Calculated properties

Within optB88-vdW, SnO in No. 225 is found to have a Voigt–Reuss–Hill shear modulus of 29.27 GPa, a polycrystalline Young's modulus (Hill) of 79.10 GPa and an E − E(P4/nmm) of 423.9 meV atom⁻¹.
Within r2SCAN+rVV10, MoW2NbSe8 in No. 25 (remark: doubtful: the average over energy may be far from the value at the Fermi level itself, and can even change the other way) is found to have a density of states within about 0.4 eV of the Fermi energy of 0.247 states/eV per atom.
Within DFT (PBE), In3Hg2RhCe in No. 115 (remark: doubtful: it includes the strain energy of another functional's geometry) is found to have an enthalpy of formation of -0.3 eV per atom.
TiO2 in No. 180 (+1% biaxial strain in the (10-10) plane) was studied in Buckingham (force field), where its mean atomic volume equals 21 Å³/atom. Experiment gives unstrained TiO2 (P42/mnm) a volume of 10.38 Å³/atom (diffraction).